TbCuIn (No. 189) / DFT-r2SCAN / computed band gap: 0.0 eV
WSSe (No. 164), +1.2% (0001) biaxial strain / HSE06@PBE / computed band gap: 1.2 eV; vs measured: WSSe (P3m1): optical gap 1.84 eV (film, 1 layer, photoluminescence band centre)
ZrNbN2 (No. 141), +2% (001) biaxial strain / optB88-vdW / computed band gap: 0.0 eV
In7AlAs8 (Pmm2), +3% biaxial strain in the (001) plane / DFT-HSE06 / computed band gap: 0.3 eV
PHF2 (P212121) / HSE06@PBE / computed band gap: 4.2 eV
Ti5Nb2C3N4 (No. 160), pressure: 4 GPa / vdW-DF-cx / computed band gap: 0.0 eV
ReMnPt4Ga2 (No. 166) / DFT-r2SCAN / computed band gap: 0.0 eV
Sn2GeSi (R3m) / DFT-HSE06 / computed band gap: 0.2 eV
ordered Ga0.75Al0.25P (No. 38), -2% (001) biaxial strain / PBE0@PBE / computed band gap: 2.8 eV
LaYAl2O6 (P4/mmm), at 5 GPa / PBE0@PBE / computed band gap: 5.6 eV
ordered Sc0.5In0.5N (No. 187), under uniaxial strain of +3.6% in the [0001] direction, other dimensions fixed / r2SCANh / computed band gap: 1.3 eV
ordered Mg0.75Zn0.25O (No. 25), -0.75% (010) biaxial strain / DFT-PBEsol / computed band gap: 1.8 eV
RbLaS2 (R-3m), -1% biaxial strain in the (0001) plane / HSE06@PBE / computed band gap: 3.5 eV; vs measured: RbLaS2 (R-3m): optical gap 3.84 eV (at room temperature, from photoluminescence excitation spectra, on an Eu-doped single crystal)
ZrGeSiN4 (No. 8) / PBE0@PBE (remark: doubtful: the step to a band edge, which was taken from another method's bands, may not hold here) / computed band gap: 2.1 eV
GeO2 (No. 155) / r2SCAN+rVV10 / computed band gap: 3.8 eV; vs measured: GeO2 (rutile, P42/mnm): band gap 4.68 eV (10 K, optical absorption)
ordered Hf0.5Zr0.5O2 (No. 115) / GW (G0W0 from PBE) / computed band gap: 5.9 eV
BaSrHf2O6 (No. 123) / revTPSS / computed band gap: 3.6 eV
Ca3Ag3P2As (P-6), -3% uniaxial strain along [1-100] / DFT (LDA) / computed band gap: 0.0 eV
Ta3W2Cr3N4 (No. 99), +2.4% (001) biaxial strain / DFT-PBE / computed band gap: 0.0 eV
NbFeBi (No. 216), in the NbFeSb lattice / DFT-r2SCAN / computed band gap: 0.9 eV
MgZn2O3 (No. 156) / HSE06@PBE / computed band gap: 3.0 eV; vs measured: MgZn2O3 (alloy, P63mc): band gap 3.99 eV (film, optical transmission)
CoVSi2 (No. 4) / DFT-r2SCAN / computed band gap: 0.0 eV
ZnO (No. 131) / AM05 / computed band gap: 0.0 eV; vs measured: ZnO (hexagonal (C6v)): band gap 3.44 eV (single crystal, direct)
PtZn3Se3Te (No. 123) / PW91 / computed band gap: 0.0 eV